When B2 IrTi (at p = 8 GPa) is calculated with DFT (PBEsol), the atomic volume is 14.2 A^3/atom. Experiment gives IrTi (P4/mmm) at ambient pressure a volume of 14.74 Å³/atom (diffraction).
We ran DFT (PBEsol) on SnSi5N8 (space group Pm) and found that its atomic volume is 11.3 A^3/atom.
When RuW5Ti6 (space group No. 71) is calculated with PET-OMat-S (machine-learned potential), the atomic volume is 15.8 A^3/atom.
We ran SevenNet-0 (machine-learned potential) on Pd7Pt5 (space group No. 8) and found that its atomic volume is 15.5 A^3/atom.
When PbHg3S2Se2 (space group No. 35) is calculated with DFT (PBEsol), the atomic volume is 28.4 A^3/atom.
When In3As2Sb (space group P-3m1) is calculated with MS-B86bl, the atomic volume is 24.8 A^3/atom.
We ran r2SCAN meta-GGA on RhPbRbF6 (space group No. 216) and found that its atomic volume is 14.7 A^3/atom.
We ran r2SCAN meta-GGA on Pb5S2SeTe2 (space group I4mm) (+1% biaxial strain in the (110) plane) and found that its atomic volume is 31.9 A^3/atom.
We ran MACE-MPA-0 (machine-learned potential) on CeCO (space group No. 12) and found that its atomic volume is 15.1 A^3/atom.
We ran HSE06 hybrid DFT on V3Ti3C4 (space group No. 156) and found that its atomic volume is 11.2 A^3/atom.
When GaMn2Re (space group No. 225) is calculated with DFT (PBEsol), the atomic volume is 12.1 A^3/atom.
When WGe2 (space group No. 139) ((001) in-plane biaxial strain of +3.6%) is calculated with LAK, the atomic volume is 16.2 A^3/atom.
When GaIn4AsSb4 (space group No. 44) ((001) in-plane biaxial strain of +0.8%) is calculated with PET-OMat-S (machine-learned potential), the atomic volume is 34.0 A^3/atom.
When FeIr3 (space group I4/mmm) is calculated with TM, the atomic volume is 13.5 A^3/atom.
We ran r2SCAN+rVV10 on B20 RuGe (space group P213) (+1.5% uniaxial strain along [001]) and found that its atomic volume is 14.3 A^3/atom.
We ran MACE-MPA-0 (machine-learned potential) on Cu3Sr2O5 (space group No. 65) and found that its atomic volume is 13.6 A^3/atom.